Simulation summary

1. Cu2MgSnTe4 (I-42m): r2SCAN+rVV10 with independent particles and HSE06's gap, where absorption reaches 1 per μm photon energy at α = 1 × 10⁴ cm⁻¹ 0.96 eV
2. Y3ScO6 (R-3): r2SCAN+rVV10 a-axis lattice thermal conductivity at 300 K (r2SCAN, phonon BTE) 13.96 W/(m·K), phonon thermal conductivity along b at 300 K from r²SCAN Boltzmann transport calculations 13.96 W/(m·K), lattice thermal conductivity along [001] at 300 K obtained by solving the BTE with r2SCAN force constants 12.42 W/(m·K), r2SCAN BTE mean free path Λ_50 at 50% thermal conductivity accumulation at 300 K 101.5 nm, r2SCAN-BTE orientationally averaged lattice thermal conductivity at 300 K in the isotopically pure limit 13.45 W/(m·K), r2SCAN BTE 4ph share of heat-carrying phonon scattering at T = 300 K 2.0 %
3. delta′-Ti2N: r2SCAN formation energy per atom -1.4 eV per atom [experimental value: Ti2N (P42/mnm): formation enthalpy = -397.4 kJ/mol (handbook value quoted as experimental)]
4. Ag2BeSiSe4 (I-4): r2SCAN+rVV10, harmonic RMS displacement of Ag along one axis at 298 K (r2SCAN) 0.176 angstrom
5. Ti5Sn2C3 (R-3m): the bands' velocities (r2SCAN, with PBEsol's spin-orbit correction) intraband plasma energy at the r2SCAN level 4.04 eV
6. Ti2ZnN MAX phase: PBEsol calculated band-gap energy 0.0 eV
7. Ga2GeTe (I-42d): Boltzmann equation in r2SCAN wave-like tunneling fraction of the lattice thermal conductivity at 300 K from the Boltzmann transport equation with r2SCAN 1.52 %, κ_L,max/κ_L,min at 300 K (r2SCAN, BTE) 1.10, lowest directional κ_L at 300 K (r2SCAN, phonon BTE) 9.20 W/(m·K), average frequency-normalised phonon linewidth at 300 K (Boltzmann transport, r2SCAN) 0.93 %, Tr(κ_L)/3 at 300 K from DFT (r2SCAN) and the Boltzmann transport equation 9.80 W/(m·K)
8. RuAsTe (001) (P21/c): r2SCAN surface energy γ 1.1 J m⁻²
9. MoCoB (Pnma): r2SCAN incompressibility 329 GPa
10. byströmite (MgSb2O6): phonons at Γ and the response to a field (r2SCAN) ε_s (AMSET input) 10.0, effective POP energy 77 meV
11. In4SbAs3 (P-43m), temperature: 300: HSE06 c-axis κ_l at T = 300 K obtained by solving the BTE at the HSE06 level 17.09 W/(m·K)
12. In6WO12 (R-3), compare: mixture: LDA against the same mixture relaxed again formation energy with respect to competing phases (LDA) -20 meV/atom